[r²SCAN] Ni2CoAl3 (Cmmm): volume = 12 Å³ per atom
[PET-OMAD-S (machine-learned potential)] Ru₂As₃P (#6), -1.2% biaxial strain in the (001) plane: volume = 16 Å³ per atom
[PBEsol] RaCr2Bi2 (I4/mmm), at 1.5 GPa: volume = 27 Å³ per atom
[LDA] BaIrPtO6 (P312) (remark: doubtful): volume = 14 Å³ per atom
[PBEsol] Rb₂NiPbO₄ (#10): volume = 15 Å³ per atom
[PBEsol] CsRb₂ReO₄ (#113): volume = 22 Å³ per atom
[r²SCAN] Zr₃Pd₄Sb₂As₂ (#121): volume = 22 Å³ per atom
[HSE06] Fr₃KBr₄ (#65), +3% uniaxial strain along [010]: volume = 50 Å³ per atom
[SevenNet-l3i5 (machine-learned potential)] Ag₇Pb₃ (#12), at 7.5 GPa: volume = 20 Å³ per atom
[MACE-MPA-0 (machine-learned potential)] Ti₄AlN₃ MAX phase: volume = 11 Å³ per atom; vs experiment: volume = 11.33 Å³/atom (diffraction)
[HSE06] AlIn₂GaP₃Sb (#6), +1.6% biaxial strain in the (001) plane: volume = 26 Å³ per atom
[HSE06] Rb₂Se₅ (#12): volume = 32 Å³ per atom; vs experiment: Rb2Se5 (P212121): volume = 32.22 Å³/atom (diffraction)
[r2SCAN+rVV10] CBr₃F₃Ge (#12), at 4 GPa: volume = 19 Å³ per atom
[PBEsol] Be₂Zn₃SSe₄ (#160): volume = 20 Å³ per atom
[PBEsol] Ge3SeTe2 (Pmmn), +2.4% uniaxial strain along [100]: volume = 25 Å³ per atom
[r²SCAN] δ-TaN (#225), at 5 GPa: volume = 10 Å³ per atom; vs experiment: TaN (P6/mmm) at ambient pressure: volume = 11.31 Å³/atom (diffraction)
[rev-vdW-DF2] HfMoVTe6 (P3m1): volume = 26 Å³ per atom
[PET-MAD-S 1.6 (machine-learned potential)] Ti₂TaMoC₃ (#2), P-1 order with 60% unlike pairs: volume = 12 Å³ per atom
[MACE-MPA-0 (machine-learned potential)] In3P2As (I-4m2): volume = 28 Å³ per atom
[PBEsol] In6N2P3Sb (Pm): volume = 23 Å³ per atom
[PBEsol] Pb₃SeTe₂ (#139), at 3 GPa: volume = 30 Å³ per atom
[BEEF-vdW] Cd2OSe (P4/nmm): volume = 20 Å³ per atom
[PBEsol] IrCoNi2Al4 (Pmmm): volume = 12 Å³ per atom
[PBEsol] AgCuZnSnTe₄ (#40): volume = 30 Å³ per atom
[PBEsol] Ta₁₁W (#65), +1.5% biaxial strain in the (001) plane: volume = 18 Å³ per atom
[PET-OMAD-S (machine-learned potential)] HgS (#160): volume = 25 Å³ per atom; vs experiment: HgS (F-43m): volume = 25.05 Å³/atom (diffraction)
[vdW-DF-C09] BaPbHgO₂Br₂ (#8): volume = 24 Å³ per atom
[MACE-MPA-0 (machine-learned potential)] CdY2GaO (P4/mmm): volume = 20 Å³ per atom
[r²SCAN] CaCuO₂ (#65): volume = 12 Å³ per atom
[r2SCAN+rVV10] P₄SO₆ (#14), at 1 GPa: volume = 15 Å³ per atom
[rev-vdW-DF2] GeAsSe (#52): volume = 26 Å³ per atom; vs experiment: volume = 24.94 Å³/atom (diffraction)
[r²SCAN] Cd5BeS3Te3 (Cm), -3.6% biaxial strain in the (001) plane: volume = 27 Å³ per atom